At the DFT-r2SCAN level, TiTaRuCu [F-43m] (at 6 GPa) shows a theoretical VBM–CBM gap of 0.00 eV.
At the DFT-PBEsol level, alpha-Si₃N₄ [#159] (-0.75% biaxial strain in the (0001) plane) shows a theoretical VBM–CBM gap of 4.68 eV. In experiments on unstrained Si3N4 (P31c), the optical gap is 5.6 eV (powder, diffuse reflectance edge).
According to DFT-PBE, gamma-Nb₄N₃ [#139] has a D(E) averaged from about 0.2 eV below to about 0.2 eV above EF of 0.403 states/eV per atom.
According to DFT-PBE, trigonal ordered Mg₀.₅Zn₀.₅O [#156] (+1% uniaxial strain along [0001]) has an effective mass of electrons of 0.26 m₀.
At the RPBE level, spinel Co₂FeS₄ shows a compression modulus of 135 GPa.
At the DFT (LDA) level, Sr2HfZrO6 [I4/m] (-1.5% biaxial strain in the (001) plane, other dimensions held) shows an effective mass of electrons of 0.66 m₀.
According to DFT-PBEsol, cubic TaAlMg₂O₆ [#225] has a formation energy of -2.57 eV/atom.
At the SevenNet-l3i5 (machine-learned potential) level, monoclinic NbTa₂C₃ [#12] shows a formation energy of -0.60 eV/atom.
According to DFT-PBEsol, RuNbN [P3m1] has a formation energy of -0.25 eV/atom.
According to DFT-HSE06, orthorhombic ordered Ga₀.₂₅Sc₀.₇₅N [#25] (at 2 GPa) has a theoretical VBM–CBM gap of 2.23 eV.
At the DFT-PBEsol level, monoclinic W₃Zr₄N₇ [#12] shows a mass density of 10.86 g/cc, a nearest-neighbor distance averaged over all atoms of 2.152 angstrom, an a-axis lattice constant of 13.63 angstrom, a lattice parameter b of 3.106 angstrom, a c-axis length of 7.914 angstrom and a conventional-cell β of 112.2 °.
According to SevenNet-0 (machine-learned potential), monoclinic ordered Ta₀.₅Nb₀.₅O₂ [#14] has a lowest optical phonon frequency at Γ (imaginary shown as negative) of -96.31 1/cm.
At the DFT-PBEsol level, orthorhombic AlInPAs [#25] shows a compression modulus of 70 GPa.
At the r2SCAN+SOC level, a sheet of PbSeO3 (-1.5% biaxial strain in its plane) shows an ionization potential (IP) of 6.24 eV.
According to DFT-PBEsol, orthorhombic PdPt₃Co₄ [#47] (at 16 GPa) has an a-axis lattice constant of 2.603 angstrom, a lattice parameter b of 5.207 angstrom, a c-axis length of 7.162 angstrom, a mass density of 15.87 g/cc, a nearest-neighbor distance averaged over all atoms of 2.566 angstrom and a shortest Co–neighbor distance in the first coordination shell of 2.564 angstrom.
According to DFT (LDA), Mo2Ru2CN3 [P3m1] (at 8 GPa) has a D(E) averaged from about 0.2 eV below to about 0.2 eV above EF of 0.822 states/eV per atom.
According to DFT-r2SCAN, Ba3Sn2O7 [I4/mmm] has an effective mass of electrons of 0.37 m₀.
At the MACE-MPA-0 (machine-learned potential) level, hexagonal GaIn₂AlO₆ [#187] shows an isotropic shear modulus μ (Hill approximation) of 77.39 GPa, a Young's modulus (Voigt–Reuss–Hill average) of 201.2 GPa, a C11 of 255.0 GPa, a C12 of 135.4 GPa, a C13 of 114.9 GPa and a C33 of 269.1 GPa.
At the DFT-PBEsol level, monoclinic AlIn₃Cu₄O₈ [#10] (at 4 GPa) shows a theoretical lowest direct band-gap energy E_dir of 0.664 eV.
At the MACE-MPA-0 (machine-learned potential) level, PbSrTi2O6 [P4mm] shows a formation energy of -2.87 eV/atom.
At the GW (G0W0@LDA) level, cubic BaS [#216] shows a theoretical lowest direct band-gap energy E_dir of 4.678 eV. When BaS (NaCl structure, Fm-3m) is measured, the smallest direct gap is 3.94 eV (2 K, at X).
According to MACE-MPA-0 (machine-learned potential), orthorhombic ordered Nb₀.₅Ta₀.₅Si [#25] (at 2.5 GPa) has a V/N of 15.4 A^3/atom.
According to optB88-vdW, SrAgMnAs2 [I-4m2] (on the lattice of SrCuMnAs2) has a D(E) averaged from about 0.2 eV below to about 0.2 eV above EF of 0.292 states/eV per atom, a spin polarization around the Fermi energy of 50.20 % and a maximum atom-resolved spin moment of 3.619 μ_B.
According to RPBE, orthorhombic AlRuTaTi [#47] (remark: doubtful: it relaxed to a cell whose proportions differ from the given one's by over 8%) has a formation energy of -0.36 eV/atom.
At the PBEsol+D3(BJ) level, trigonal Zn₃Pb₃STe₅ [#156] (remark: doubtful) shows a direction-averaged hole mass mh (harmonic mean) of 0.429 m₀.
At the DFT-r2SCAN level, hexagonal WNbSe₄ [#187] shows a D(E) averaged from about 0.2 eV below to about 0.2 eV above EF of 0.438 states/eV per atom.
According to EAM (force field), cubic Al₃Ag [#221] has a V/N of 16.7 A^3/atom.
According to HSEsol, trigonal SnTiS₄ [#164] has a theoretical VBM–CBM gap of 1.02 eV.
According to DFT-r2SCAN, monoclinic ordered In₀.₅Sc₀.₅N [#8] (remark: without LO-TO splitting) has a highest Γ-point phonon frequency of 637 1/cm.
According to PW91, cubic AlCuCo [#216] (+1.5% biaxial strain in the (111) plane, other dimensions held) has a D(E) averaged from about 0.2 eV below to about 0.2 eV above EF of 1.206 states/eV per atom, an average electron speed at the Fermi level of 2.372 10⁵ m/s, a spin polarization around the Fermi energy of -56.27 % and a maximum atom-resolved spin moment of 1.037 μ_B.
According to HSE06@PBE, rhombohedral AlInO₃ [#160] (-2.25% biaxial strain in the (10-10) plane, other dimensions held) has a theoretical VBM–CBM gap of 3.94 eV.
At the PET-OMat-S (machine-learned potential) level, Fe5Co2Ni3 [P2/m] (-1% uniaxial strain along [010]) shows a strain energy of 0.460 meV/atom and a uniaxial stress (+ tensile, − compressive) of -1.438 GPa.